First-principles data

formula, space group, case, method, remark, result, measured
monoclinic BiSb3Te6, "Cm, no. 8", ε_biax = +2.4% in the (100) plane, PBE+D3(BJ), -, "energy relative to the unstrained cell 7.465 meV/atom; mean in-plane stress, positive in tension 1.516 GPa", -
cubic AlFe2Si, "Fm-3m, no. 225", -, PBEsol, -, "density of states within about 0.2 eV of the Fermi level 0.767 states/eV per atom; mean Fermi velocity 3.241 10⁵ m/s; Drude plasma energy (mean over directions) 5.265 eV; resistivity times mean free path, ρλ (mean over directions) 7.445 10⁻¹⁶ Ω m²", -
trigonal Co5Pt2Cu, "P3m1, no. 156", +1.5% biaxial (0001) strain at constant perpendicular cell length, PBE, -, density of states within about 0.2 eV of the Fermi level 0.915 states/eV per atom; spin polarisation near the Fermi level -63.50 %; largest spin moment on one atom 1.891 μB, -
rutile-type vanadium(II) fluoride, -, +1% biaxial (001) strain at constant perpendicular cell length, PBE+U, -, magnetic moment 1.0 μB/atom, -
orthorhombic TiGeO4, "Cmmm, no. 65", +1% biaxial (010) strain at constant perpendicular cell length, PBE, -, "energy relative to the unstrained cell 3.675 meV/atom; mean in-plane stress, positive in tension 5.594 GPa", -
rhombohedral Au5Ga, "R32, no. 155", -, MACE-MPA-0 (machine-learned potential), without LO-TO splitting, highest zone-center phonon 133 cm-1, -
Sc3Al2N5, Immm, -, PBEsol, -, density 4.272 g/cm³; mean distance to the nearest neighbour 2.104 Å; lattice constant a 3.032 Å; lattice constant b 4.383 Å; lattice constant c 15.14 Å; mean distance from the Al site to its 6 nearest neighbours 2.106 Å, -
orthorhombic ordered Si0.5Ge0.5, "Imm2, no. 44", -2.25% biaxial (100) strain at constant perpendicular cell length, PET-OMAD-S (machine-learned potential), without LO-TO splitting, highest zone-center phonon 506 cm-1, "Si0.5Ge0.5 (diamond-type random alloy, Fd-3m): highest zone-centre phonon = 490 cm⁻¹ (film, 300 K, Raman scattering)"